Within PBE, Mg2Ni3P (space group R-3m) (+1.5% uniaxial strain along [0001]) is found to have an average transverse strain of -0.378 %.

When H3AlO3 (P212121) is measured, a = 5.063 Å (neutron diffraction, on the paper's own axes). When unstrained H3AlO3 (gibbsite, P21/c) is measured, the density is 2.4 g/cm³ (specific gravity). orthorhombic H3AlO3 (space group P212121) (+2% isotropic strain within the (001) plane) was studied in PBE, where its unit-cell edge length a equals 5.219 Å, its lattice constant b equals 5.259 Å, its c lattice constant equals 7.264 Å, its ρ equals 2.599 g/cm3, its avg. NN distance rNN equals 1.125 Å and its minimum distance from H to its nearest neighbors equals 0.985 Å.